Simulation summary

zinc-blende AlP (F-43m), +2% biaxial strain in the (001) plane by PET-MAD-S 1.6 (machine-learned potential) → volume per atom 20.9 Å3/atom
bcc Ta, 16 GPa by r2SCAN → volume per atom 16.9 Å3/atom; vs lab value: Ta (Im-3m) at ambient pressure: volume 18.01 Å³/atom (diffraction)
rock-salt BaTe, uniaxial strain ∥ [001]: -0.75% by PBEsol → volume per atom 41.6 Å3/atom; vs lab value: unstrained BaTe (Fm-3m): volume 42.62 Å³/atom (diffraction)
Pb4TeS3 (Pm-3m, no. 221) by LDA → volume per atom 26.5 Å3/atom